Simulation summary

With r²SCAN, we obtain for In₃GaGeTe₅ (space group C2, No. 5) a unit-cell edge length a of 7.481 Å, a lattice constant b of 21.64 Å and a c-axis lattice parameter of 4.322 Å.
Calculations on Sn₄S₅Se₃ (space group Pm, No. 6) with PBE+D3(BJ) yield a unit-cell edge length a of 6.451 Å, a lattice constant b of 3.732 Å and a c-axis lattice parameter of 11.86 Å.
Calculations on Ga substituting for In in In2O3 (space group Pbcn) (6.25% Ga) with PBEsol yield a unit-cell edge length a of 7.943 Å, a lattice constant b of 5.494 Å, a c-axis lattice parameter of 5.586 Å, a mean dopant-site bond length (CN = 6) of 2.062 Å and a relative change in mean atomic volume of -1.547 %.
With PBEsol, we obtain for K3B2Ta3O12 (space group P-62m) a unit-cell edge length a of 8.806 Å and a c-axis lattice parameter of 3.905 Å. Measurements on K3B2Ta3O12 (P-62m) find a = 8.782, c = 3.899 Å (diffraction).
Calculations on Y₃In₄AlN₈ (space group C222, No. 21) with PBEsol yield a unit-cell edge length a of 6.639 Å, a lattice constant b of 9.226 Å, a c-axis lattice parameter of 6.663 Å, a ρ of 7.040 g/cc, a mean nearest-neighbor separation of 2.246 Å and a mean interatomic distance between indium and its 6 nearest neighbouring atoms of 2.349 Å.
Calculations on CSi₇ (space group P4̄m2, No. 115) with r²SCAN yield a unit-cell edge length a of 3.650 Å and a c-axis lattice parameter of 10.43 Å.
Calculations on ScCdInO₄ (space group R3m, No. 160) with LDA yield a unit-cell edge length a of 3.415 Å, a c-axis lattice parameter of 27.45 Å, a ρ of 6.042 g/cc, a mean nearest-neighbor separation of 2.082 Å and a minimum interatomic distance of 1.972 Å.
With PBE, we obtain for zinc-blende SiSn a unit-cell edge length a of 6.067 Å, a ρ of 4.367 g/cc, a mean nearest-neighbor separation of 2.627 Å and a minimum pair distance r_min (H atoms omitted) of 2.627 Å.
Calculations on magnesium on a lattice site (Mg_Ti) in alpha-Ti (space group P6₃/mmc, No. 194) (doped with 6.25% magnesium) with r²SCAN yield a unit-cell edge length a of 2.941 Å, a c-axis lattice parameter of 4.666 Å, a mean dopant-site bond length (CN = 12) of 2.928 Å and a relative change in mean atomic volume of 0.964 %.
Calculations on substitutional niobium on the titanium site (Nb_Ti) (site 1 of 2) in Ti₄Si₃Ge (space group Pmmm, No. 47) (doped with 12.5% niobium) with PBEsol yield a unit-cell edge length a of 3.596 Å, a lattice constant b of 4.317 Å, a c-axis lattice parameter of 7.561 Å, a mean dopant-site bond length (CN = 12) of 2.789 Å and a relative change in mean atomic volume of 0.924 %.
Calculations on Mo substituting for W in WGeSi (space group I4mm) (1 in 9) with PBEsol yield a unit-cell edge length a of 3.256 Å, a c-axis lattice parameter of 8.011 Å, a mean dopant-site bond length (CN = 10) of 2.657 Å and a relative change in mean atomic volume of -0.069 %.
With PBE, we obtain for Au substituting for Ag in Ag (space group Fm-3m) (1 in 27) a unit-cell edge length a of 4.145 Å, a mean dopant-site bond length (CN = 12) of 2.933 Å and a relative change in mean atomic volume of -0.034 %.
Calculations on stishovite (SiO2) (space group P42/mnm) with PBE yield a unit-cell edge length a of 4.233 Å and a c-axis lattice parameter of 2.693 Å. Experiment gives it a = 4.179, c = 2.665 Å (stishovite, 298 K, X-ray diffraction).
Calculations on herzenbergite (SnS) with rVV10 yield a unit-cell edge length a of 11.53 Å, a lattice constant b of 4.066 Å and a c-axis lattice parameter of 4.431 Å. In experiments on it, a = 11.32, b = 4.05, c = 4.242 Å (diffraction, on the paper's own axes).
Calculations on substitutional bismuth on the zinc site (Bi_Zn) in InGaZnO₄ (space group R3m, No. 160) (1-in-4 replacement) with PBEsol yield a unit-cell edge length a of 3.355 Å, a c-axis lattice parameter of 26.61 Å, a mean dopant-site bond length (CN = 4) of 2.243 Å and a relative change in mean atomic volume of 5.489 %.
Calculations on Mg₃ZnO₄ (space group R3̄m, No. 166) with PBE yield a unit-cell edge length a of 3.025 Å and a c-axis lattice parameter of 29.57 Å.